Calculated properties

Task: estimate the SevenNet-0 (machine-learned potential) result for Sc2BiAlO6 (P-6m2, #187).
Answer: volume 13 Å³/atom

In the lab, Co (Fm-3m) shows a volume of 11.13 Å³/atom (291 K, diffraction).
Q: What does PBEsol give for face-centered cubic Co?
A: The volume is 10 Å³/atom.

Q: What does r2SCAN give for CsInMo2O8 (P-3m1, #164)?
A: The energy of formation is -2.2 eV/atom.

Q: What does PBEsol give for Co2LaTaN4 (I-4m2, #119) (at p = 6 GPa)?
A: The lattice constant a is 4.213 Å, the lattice constant c is 10.75 Å, the density is 8.594 g/cm³, the mean distance to the nearest neighbour is 2.101 Å and the mean distance from the Co site to its 4 nearest neighbours is 2.158 Å.

Task: estimate the GFN1-xTB (tight binding) result for PbBi2Te4 (I-4m2) (remark: without LO-TO splitting).
Answer: top optical phonon 156 cm-1

Task: estimate the PET-MAD-S 1.6 (machine-learned potential) result for rhombohedral double perovskite Ba2BiTaO6.
Answer: volume 16 Å³/atom

Task: estimate the PBE+D3 result for thortveitite-type In2Ge2O7 (C2/m, #12) ((010) in-plane biaxial strain of +2.4%).
Answer: hole mass (harmonic mean over directions) 1.025 m_e

Q: What does PET-OMAD-S+D3(BJ) (machine-learned potential) give for Ta2NiS5 (Cmcm, #63) ((010) in-plane biaxial strain of -0.5%)?
A: The energy relative to the unstrained cell is 0.409 meV/atom and the mean in-plane stress, positive in tension is -0.773 GPa.